First-principles data

CaMgSiO4 olivine by r²SCAN -> mean atomic volume 12.1 Å3/atom [experiment: volume = 12.20 Å³/atom (diffraction)]